Relaxed structures from a DFT study of C on Zn's site in ZnSe (F-43m)

They can include metastable forms and reference structures, such as a clean host or a free molecule. Learned potentials proposed many of the starting structures, and made any amorphous part.

A periodic cell (CSe27Zn26, net moment 2 μB), relaxed in DD-RSH-CAM:
54
Lattice="-8.4998 0 8.4998 0 8.4998 8.4998 -8.4998 8.4998 0" pbc="T T T"
Zn -5.695 5.648 0.064
Zn -2.886 5.652 2.79
Zn -5.815 8.594 2.94
Zn -8.424 11.26 2.933
Se -4.305 4.246 4.239
Se -7.186 7.067 4.27
Se -9.959 9.891 4.274
Zn -2.872 2.834 5.629
Zn -0.134 5.63 5.644
Zn -5.718 5.693 5.631
Zn -8.565 8.489 5.715
Zn -2.852 8.501 5.731
Zn -5.669 11.358 5.722
Se -7.184 4.286 7.026
Se -9.981 7.072 7.144
Se -4.308 7.053 7.094
Se -12.775 9.904 7.066
Se -7.12 9.916 7.091
Se -9.999 12.724 7.103
Zn -5.523 3.091 8.289
Zn -2.837 5.723 8.543
Zn -5.696 8.506 8.502
Zn -8.541 11.332 8.497
Zn -2.79 11.273 8.489
Zn -8.561 5.65 8.555
Zn -11.405 8.488 8.556
Se -15.779 9.639 8.853
Se -9.864 15.638 9.824
Se -7.128 7.089 9.922
Se -9.963 9.911 9.927
Se -4.293 9.918 9.924
Se -7.146 12.734 9.938
Se -9.897 4.173 9.98
Se -12.865 7.134 9.983
Se -12.777 12.772 9.967
C -15.649 9.905 10.557
Zn -8.556 8.487 11.347
Zn -2.806 8.507 11.256
Zn -5.726 11.321 11.342
Zn -8.603 14.194 11.293
Zn -5.723 5.707 11.357
Zn -11.365 11.317 11.364
Se -9.998 7.07 12.735
Se -12.76 15.592 12.746
Se -12.772 9.922 12.805
Se -7.163 9.921 12.767
Se -15.587 12.774 12.81
Se -9.978 12.763 12.758
Zn -5.731 8.52 14.144
Zn -8.667 11.272 14.211
Zn -11.381 14.169 14.193
Se -15.576 15.442 15.498
Se -9.891 9.785 15.677
Se -12.75 12.744 15.655

A periodic cell (CSe27Zn26), relaxed in DD-RSH-CAM with forces of up to 0.12 eV/Å left:
54
Lattice="-8.4998 0 8.4998 0 8.4998 8.4998 -8.4998 8.4998 0" pbc="T T T"
Zn -5.701 5.677 0.029
Zn -2.826 2.82 0.065
Zn -2.873 5.685 2.851
Zn -5.835 8.617 2.859
Zn -8.469 11.204 2.914
Se -7.179 7.098 4.236
Se -4.294 4.253 4.259
Se -9.976 9.86 4.275
Zn -2.84 2.848 5.646
Zn -5.705 5.733 5.623
Zn -8.562 8.483 5.72
Zn -2.841 8.47 5.735
Zn -5.677 11.346 5.733
Zn -8.545 14.167 5.725
Se -7.169 4.296 7.035
Se -9.977 7.055 7.139
Se -4.287 7.06 7.118
Se -12.761 9.878 7.054
Se -7.124 9.906 7.109
Se -9.981 12.748 7.12
Zn -5.46 3.098 8.223
Zn -5.688 8.516 8.521
Zn -8.529 11.351 8.517
Zn -8.558 5.661 8.569
Zn -11.385 8.49 8.56
Zn -11.315 14.228 8.603
Se -16.008 9.515 8.665
Se -9.865 15.69 9.824
Se -7.117 7.085 9.94
Se -9.948 9.914 9.936
Se -7.129 12.758 9.949
Se -9.898 4.198 10.01
Se -12.845 7.134 9.984
Se -4.278 9.906 9.957
Se -12.796 12.738 9.966
C -15.753 9.863 10.294
Zn -5.717 11.329 11.339
Zn -8.631 14.221 11.267
Zn -11.33 16.912 11.284
Zn -5.744 5.663 11.375
Zn -8.533 8.51 11.361
Zn -11.367 11.303 11.369
Se -9.973 12.765 12.746
Se -9.941 7.081 12.782
Se -12.789 9.901 12.794
Se -7.119 9.914 12.786
Se -15.621 12.712 12.794
Se -12.772 15.55 12.751
Zn -8.605 11.322 14.146
Zn -11.387 14.146 14.203
Zn -14.221 16.925 14.151
Se -15.607 15.569 15.619
Se -9.888 9.901 15.676
Se -12.755 12.731 15.663

A periodic cell (CSe27Zn26, charge -1, net moment 1 μB), relaxed in r2SCAN with forces of up to 0.11 eV/Å left:
54
Lattice="-8.4998 0 8.4998 0 8.4998 8.4998 -8.4998 8.4998 0" pbc="T T T"
Zn -3.015 3.07 0.277
Zn -8.491 5.685 2.81
Zn -5.67 2.864 2.859
Se -7.029 7.058 4.242
Se -9.873 9.913 4.225
Se -4.218 4.26 4.264
Zn -11.268 5.665 5.634
Zn -8.455 8.498 5.627
Zn -5.628 5.679 5.712
Zn -11.28 11.337 5.664
Se -7.099 4.163 7.019
Se -4.123 7.133 7.029
Se -12.722 9.909 7.05
Se -9.876 7.082 7.069
Se -7.05 9.909 7.072
Se -9.869 12.769 7.062
Zn -8.439 5.647 8.439
Zn -5.585 8.498 8.443
Zn -11.317 8.514 8.482
Zn -14.186 11.287 8.508
Zn -8.464 11.368 8.487
Zn -11.261 14.216 8.526
Se -12.726 12.736 9.849
Se -12.721 7.069 9.895
Se -7.015 7.063 9.859
Se -15.566 9.862 9.877
Se -9.87 9.909 9.89
Se -7.038 12.768 9.904
Se -9.852 15.573 9.915
Se -9.833 4.302 9.984
Se -4.254 9.885 9.99
Zn -14.161 8.515 11.287
Zn -8.431 8.489 11.287
Zn -16.859 11.287 11.319
Zn -11.322 11.354 11.285
Zn -14.106 14.146 11.302
Zn -11.251 16.908 11.335
Zn -11.311 5.717 11.361
Se -9.823 7.057 12.723
Se -12.712 9.914 12.715
Se -7.017 9.879 12.723
Se -9.884 12.721 12.722
Se -15.52 12.751 12.75
Se -12.724 15.556 12.753
Zn -11.136 8.619 14.082
Zn -8.574 11.175 14.095
Zn -14.122 11.316 14.146
Zn -16.863 14.215 14.214
Zn -14.169 16.92 14.208
C -9.826 9.869 14.965
Se -12.708 12.751 15.569
Se -15.628 15.679 15.642
Se -9.756 9.703 16.707
Zn -14.202 14.249 16.91
